Simulation summary

[PBE0] wurtzite Si0.5Ge0.5 (P6_3mc), +1.5% biaxial strain in the (0001) plane: computed energy band gap = 1.54 eV; vs expt.: Si0.5Ge0.5 (alloy, amorphous): optical gap 1.45 eV (film, hydrogenated a-Si,Ge:H, about 50 at.% Ge, glow discharge, Tauc plot)
[HSE06] ordered Ga0.75Al0.25As (Amm2), +2.25% shear strain between [100] and [010]: computed energy band gap = 1.30 eV; vs expt.: Ga0.75Al0.25As (alloy, F-43m): band gap 1.81 eV (film, 300 K, direct, reflectivity)
[PBEsol] ZnS (P63mc), -1.6% biaxial strain in the (0001) plane: computed energy band gap = 2.11 eV; vs expt.: unstrained ZnS (β (cubic)): band gap 3.6 eV (direct)
[r2SCAN+D3(BJ)] Al2BiLaO6 (R32), +3.38% shear strain between [1-100] and [0001] (remark: doubtful: the cells may differ in a second way, such as a distortion that only some of them made, so their differences needn't come from the stated change): computed energy band gap = 3.28 eV
[PBE] Zr2SrBaO6 (Cmmm): computed energy band gap = 3.18 eV
[PBE] WTaCN (P31m), on the lattice of TaNbCN: computed energy band gap = 0.00 eV
[PBEsol] MnFeSSe (R3m), -2.4% biaxial strain in the (10-10) plane: computed energy band gap = 0.00 eV
[PBEsol] strontium dichloride (P4_2/mnm): computed energy band gap = 5.25 eV; vs expt.: SrCl2 (Fm-3m): band gap 7.5 eV (Cl K and L2)
[rev-vdW-DF2] tin(IV) oxide, freestanding sheet: computed energy band gap = 2.41 eV
[HSE06@PBE] ZnPbSe2 (R3m), on the lattice of PbCdSe2: computed energy band gap = 1.43 eV
[PBEsol] Ti3SrBa2O9 (P4mm), +0.8% biaxial strain in the (001) plane: computed energy band gap = 1.79 eV
[revPBE] NbCrS4 (Cmmm), spins alternating (010) planes: computed energy band gap = 0.00 eV